Calculated properties

| Crystal | Symmetry | Case | measured | Theory | Result |
|---|---|---|---|---|---|
| rhombohedral Sc₃Rh₄Ga | #166 | Cu_Rh center (8-fold site), 1 in 16 | - | r²SCAN | cell parameter a 4.453 angstrom; cell length c 21.90 angstrom; avg. dopant–NN distance (8 neighbors) 2.708 angstrom; volumetric strain based on volume per atom 0.089 % |
| hexagonal MoRuGe | #187 | - | - | r²SCAN | cell parameter a 4.230 angstrom; cell length c 2.805 angstrom; density 10.30 g/cm³; average nearest-neighbor distance ⟨d_NN⟩ 2.563 angstrom; minimum atomic pair distance r_min 2.442 angstrom |
| monoclinic TaMo₃Ge₄Si₄ | #6 | - | - | r²SCAN | cell parameter a 6.251 angstrom; b-axis lattice constant 3.388 angstrom; cell length c 8.589 angstrom; ∠(a, c) of the conventional cell 90.00 ° |
| monoclinic TaPt₂SSe₅ | #8 | - | - | r2SCAN+D3(BJ) | cell parameter a 18.37 angstrom; b-axis lattice constant 3.600 angstrom; cell length c 5.950 angstrom; density 8.427 g/cm³; average nearest-neighbor distance ⟨d_NN⟩ 2.465 angstrom; ∠(a, c) of the conventional cell 91.72 ° |
| tetragonal Ag₂ZnIn | #139 | - | - | r²SCAN | cell parameter a 4.155 angstrom; cell length c 8.248 angstrom; density 9.235 g/cm³; average nearest-neighbor distance ⟨d_NN⟩ 2.927 angstrom; minimum atomic pair distance r_min 2.927 angstrom |
| trigonal Mg₂HgZnS₄ | #156 | - | - | r²SCAN | cell parameter a 3.995 angstrom; cell length c 13.12 angstrom |
| B1 PbSe | - | Ni_Pb center, 1 in 16 | - | HSE | cell parameter a 6.167 angstrom; avg. dopant–NN distance (6 neighbors) 3.038 angstrom; volumetric strain based on volume per atom -0.425 % |
| rhombohedral YTlSeTe | #160 | Zr_Y center, 1 in 7 | - | r²SCAN | cell parameter a 4.258 angstrom; cell length c 24.34 angstrom; avg. dopant–NN distance (6 neighbors) 2.887 angstrom; volumetric strain based on volume per atom -1.467 % |
| hexagonal TaSnSe₂ | #194 | Hf_Ta center, 1 in 8 | - | r²SCAN | cell parameter a 3.458 angstrom; cell length c 18.43 angstrom; avg. dopant–NN distance (6 neighbors) 2.633 angstrom; volumetric strain based on volume per atom 1.230 % |
| hexagonal Bi₂Si₃O₉ | #176 | - | - | GGA-PBEsol | cell parameter a 6.804 angstrom; cell length c 9.593 angstrom |
| Zn₂SiO₄-II | - | Ni_Zn center, 1 in 8 | - | r²SCAN | cell parameter a 6.980 angstrom; cell length c 6.503 angstrom; avg. dopant–NN distance (4 neighbors) 1.958 angstrom; volumetric strain based on volume per atom 0.019 % |
| monoclinic AlVO₄ | #12 | Sn_V center, 1 in 6 | - | r²SCAN | cell parameter a 11.79 angstrom; b-axis lattice constant 3.635 angstrom; cell length c 6.404 angstrom; avg. dopant–NN distance (4 neighbors) 1.984 angstrom; volumetric strain based on volume per atom 2.695 % |
| tetragonal Ti₄MoAl₃ | #123 | - | - | r²SCAN | cell parameter a 4.336 angstrom; cell length c 6.783 angstrom |
| hexagonal Gd₂Tl | #194 | - | a = 5.399, c = 6.735 Å (diffraction) | GGA-PBEsol | cell parameter a 5.367 angstrom; cell length c 6.662 angstrom; density 10.37 g/cm³; average nearest-neighbor distance ⟨d_NN⟩ 3.176 angstrom; minimum atomic pair distance r_min 3.099 angstrom |
| cubic IrAs₃ | #204 | Ni_Ir center, 1 in 8 | - | r²SCAN | cell parameter a 8.501 angstrom; avg. dopant–NN distance (6 neighbors) 2.409 angstrom; volumetric strain based on volume per atom -0.445 % |
| trigonal BaSi₂ | - | Na_Ba center, 11.1% Na | - | r²SCAN | cell parameter a 4.023 angstrom; cell length c 5.436 angstrom; avg. dopant–NN distance (6 neighbors) 3.302 angstrom; volumetric strain based on volume per atom -0.628 % |
| stannite Cu2ZnGeS4 | I-42m | In substituting for Zn, 1 in 5 | - | r²SCAN | cell parameter a 5.338 angstrom; cell length c 10.63 angstrom; avg. dopant–NN distance (4 neighbors) 2.496 angstrom; volumetric strain based on volume per atom 2.278 % |
| monoclinic Sn₂Zr₃Se₈ | #12 | - | - | GGA-PBEsol | cell parameter a 14.40 angstrom; b-axis lattice constant 7.612 angstrom; cell length c 6.684 angstrom |
| Ga3AlP2Sb2 | Pmm2 | Hg substituting for Ga (site 2 of 3), 8.33% Hg | - | r²SCAN | cell parameter a 4.056 angstrom; b-axis lattice constant 4.118 angstrom; cell length c 11.80 angstrom; avg. dopant–NN distance (4 neighbors) 2.635 angstrom; volumetric strain based on volume per atom 0.991 % |
| D03 Fe₃Ga | #225 | - | a = 5.812 Å | r²SCAN | cell parameter a 5.795 angstrom |
| orthorhombic NiCu | #62 | - | - | GGA-PBEsol | cell parameter a 7.022 angstrom; b-axis lattice constant 3.513 angstrom; cell length c 6.990 angstrom; density 9.418 g/cm³; average nearest-neighbor distance ⟨d_NN⟩ 2.454 angstrom; minimum atomic pair distance r_min 2.447 angstrom |
| orthorhombic Cu₂GeS₃ | #36 | Si_Ge center, 1 in 6 | - | r²SCAN | cell parameter a 11.06 angstrom; b-axis lattice constant 6.422 angstrom; cell length c 6.133 angstrom; avg. dopant–NN distance (4 neighbors) 2.167 angstrom; volumetric strain based on volume per atom -0.762 % |
| TeO3 | R-3c | Ru substituting for Te, 1 in 8 | - | r²SCAN | cell parameter a 4.926 angstrom; cell length c 13.06 angstrom; avg. dopant–NN distance (6 neighbors) 1.905 angstrom; volumetric strain based on volume per atom -0.449 % |
| AgC4N3 | Ima2 | - | a = 8.064, b = 9.777, c = 6.279 Å (single crystal, 100 K, single-crystal X-ray diffraction, on the paper's own axes) | HSE06+D3 | cell parameter a 7.895 angstrom; b-axis lattice constant 10.26 angstrom; cell length c 6.358 angstrom; density 2.552 g/cm³; average nearest-neighbor distance ⟨d_NN⟩ 1.310 angstrom; mean separation ⟨d⟩ between silver and its 3 closest neighbors 2.205 angstrom |
| MgLaCuZn | F-43m | Au substituting for Mg, 1 in 8 | - | r²SCAN | cell parameter a 6.940 angstrom; avg. dopant–NN distance (8 neighbors) 3.016 angstrom; volumetric strain based on volume per atom -0.981 % |
| tetragonal CdSn₄Te₅ | #87 | - | - | GGA-PBEsol | cell parameter a 9.837 angstrom; cell length c 6.238 angstrom; density 6.741 g/cm³; average nearest-neighbor distance ⟨d_NN⟩ 3.067 angstrom; minimum atomic pair distance r_min 3.035 angstrom |
| hexagonal La₁₀Ge₃As₃ | #189 | - | - | r²SCAN | cell parameter a 9.090 angstrom; cell length c 6.640 angstrom |
| Sc5Al3N8 | P2/m | - | - | r²SCAN | cell parameter a 6.127 angstrom; b-axis lattice constant 3.075 angstrom; cell length c 8.707 angstrom |
| Al2AsSb | Cm | - | - | r²SCAN | cell parameter a 7.804 angstrom; b-axis lattice constant 25.13 angstrom; cell length c 3.897 angstrom |
| monoclinic GaAl₃N₃P | #6 | - | - | r²SCAN | cell parameter a 5.363 angstrom; b-axis lattice constant 3.297 angstrom; cell length c 5.738 angstrom |
| stannite Cu₂HgSiTe₄ | #121 | Ir_Hg center, 1 in 5 | - | r²SCAN | cell parameter a 6.131 angstrom; cell length c 11.71 angstrom; avg. dopant–NN distance (4 neighbors) 2.569 angstrom; volumetric strain based on volume per atom -1.704 % |
| epsilon-In₂S₃ | - | Cu_In center, 1 in 12 | - | r²SCAN | cell parameter a 6.556 angstrom; cell length c 17.61 angstrom; avg. dopant–NN distance (6 neighbors) 2.474 angstrom; volumetric strain based on volume per atom -2.040 % |